Simulation summary

TiGe2O6 (P42/mnm, no. 136) by r²SCAN+U+rVV10 → average volume per atom 10 Å3/atom
perovskite SrIrO3 (Pnma) by r²SCAN → average volume per atom 12 Å3/atom
InLiSiO4 olivine by HSE → average volume per atom 11 Å3/atom [experimental value: volume = 11.02 Å³/atom (293 K, diffraction)]
intermetallic MnZn2Ga (P4/mmm, no. 123) by r²SCAN → average volume per atom 14 Å3/atom
intermetallic Ca3Rh2Bi3 (Cmcm, no. 63) by GGA-PBEsol → average volume per atom 25 Å3/atom
Mn2OF3 (Imma, no. 74) by r²SCAN+U → average volume per atom 12 Å3/atom
Ba2Bi2O2Te3 (C2/m) by r²SCANh → average volume per atom 31 Å3/atom
rippite (NbKSi2O7) by HSE → average volume per atom 14 Å3/atom [experimental value: volume = 14.13 Å³/atom (diffraction)]